| Formula | Space group | System | Functional | Remark | Result | measured |
|---|---|---|---|---|---|---|
| TaNbInC | P-3m1 | - | rev-vdW-DF2 | - | calculated energy band gap 0.0 eV | - |
| α-diarsenic triselenide | - | (010) biaxial strain, ε_∥ = +2.25%, ε_⊥ = 0 | r2SCAN+D3(BJ) | - | lowest zone-center optical phonon frequency (negative if imaginary) 18.25 1/cm | - |
| AgCuInGaTe4 | I-4 | - | hybrid DFT (HSE06) | - | calculated energy band gap 1.1 eV | - |
| CdMg3Ti8 | No. 12 | - | DFT (r2SCAN) | doubtful: the average over energy may be far from the value at the Fermi level itself, and can even change the other way | mean density of states in a window of roughly ±0.4 eV centred on E_F 0.639 states/eV per atom | - |
| Ga2AgCuO4 | No. 10 | - | DFT (PBEsol) | - | S-wave velocity of the polycrystalline material 2.844 km/s; Debye temperature (elastic) 422.3 K | - |
| TaVGe4 | No. 12 | pressure: 20 GPa | DFT (PBEsol) | - | lowest zone-center optical phonon frequency (negative if imaginary) 159.4 1/cm | - |
| Hg2Cd2Se3S | No. 5 | - | TPSS | doubtful: it includes the strain energy of another functional's geometry | enthalpy of formation -0.4 eV atom⁻¹ | - |
| NiSi | Pmmn | +3.38% shear strain between [001] and [010] | PET-OMat-S (machine-learned potential) | without LO-TO splitting | highest Γ-point phonon frequency 413 1/cm | NiSi (Pnma): highest zone-centre phonon = 398 cm⁻¹ (film, Raman scattering at room temperature) |